Calculated properties

DD-RSH-CAM gives ordered Cd0.5Hg0.5O (R-3m, rhombohedral) a calculated smallest direct gap of 2.897 eV.
RS-DDH gives ThOHBr (R-3m, rhombohedral) a calculated smallest direct gap of 5.600 eV.
AK13 predicts that ZnAlSbTe (R3m, rhombohedral) (-1% uniaxial strain along [1-100]) has a calculated smallest direct gap of 2.104 eV.
HSE gives Mg3SSe2 (Immm) a calculated smallest direct gap of 2.898 eV.
HSE06+D3(BJ) predicts that calcium chloride (R-3m, rhombohedral) has a calculated smallest direct gap of 6.885 eV. When CaCl2 (Pnnm) is measured, the band gap is 10.5 eV (single crystal, XPS and quantum yield).
HSE predicts that ScRhZn4 (F-43m, cubic) (+1.2% uniaxial strain along [001]) has a calculated smallest direct gap of 0.863 eV.
rVV10 gives ordered W0.25Mo0.75S0.25Se1.75 (P3m1, trigonal) (at 6 GPa) a calculated smallest direct gap of 0.943 eV.
DFT-LDA gives InGaO3 (Cmc2_1, orthorhombic) (-1.5% uniaxial strain along [100]) a calculated smallest direct gap of 1.683 eV. In the lab, unstrained InGaO3 (β-Ga2O3 type, C2/m) shows a band gap of 3.3 eV (approximate).
HSEsol gives α-Si3N4 (P31c) (+3% biaxial strain in the (11-20) plane) a calculated smallest direct gap of 6.062 eV. When unstrained Si3N4 (P31c) is measured, the optical gap is 5.6 eV (powder, diffuse reflectance edge).
GW (G0W0@r2SCAN) gives KCd2AlSe4 (I-4, tetragonal) (at 2 GPa) a calculated smallest direct gap of 2.533 eV.
HISS+SOC predicts that Ba4SeTe3 (Pmmm) (at 6 GPa) has a calculated smallest direct gap of 1.985 eV.
vdW-DF-C09 gives LaSc3O6 (R3) a calculated smallest direct gap of 4.311 eV.
HSE predicts that NaCaP (P4/nmm, tetragonal) has a calculated smallest direct gap of 2.096 eV.
HSE predicts that MgCu2O4 (I4_1/a, tetragonal) has a calculated smallest direct gap of 2.129 eV.
GGA-PBEsol predicts that ordered Cd0.2Zn0.8S0.4Se0.6 (R3m, rhombohedral) has a calculated smallest direct gap of 1.199 eV.
HSE predicts that NaScS2 (R3m, rhombohedral) has a calculated smallest direct gap of 3.689 eV.
SCAN0 gives CaP (P-6m2) a calculated smallest direct gap of 2.691 eV.
SCAN+rVV10 gives Mg4ZnS5 (I-4m2) a calculated smallest direct gap of 3.648 eV.
HSE predicts that ZnCd2S3 (P-3m1, trigonal) has a calculated smallest direct gap of 1.690 eV.
WC gives MgZn3O4 (P3m1) (+1.5% uniaxial strain along [0001]) a calculated smallest direct gap of 1.273 eV. Experimentally, MgZn3O4 (alloy, P63mc) has a band gap of 3.83 eV (film, optical absorption).
evGW0@PBEsol predicts that Ga2S2Te (Cc, monoclinic) (+3% uniaxial strain along [100]) has a calculated smallest direct gap of 2.978 eV.
r²SCAN predicts that SrNb2Se6 (C2/m) has a calculated smallest direct gap of 0.810 eV.
SCAN+rVV10 predicts that Sr2InO3Cl (P4/nmm) has a calculated smallest direct gap of 3.597 eV.
HSE gives ordered ZnS0.25Se0.25Te0.5 (R3m, rhombohedral) a calculated smallest direct gap of 1.398 eV.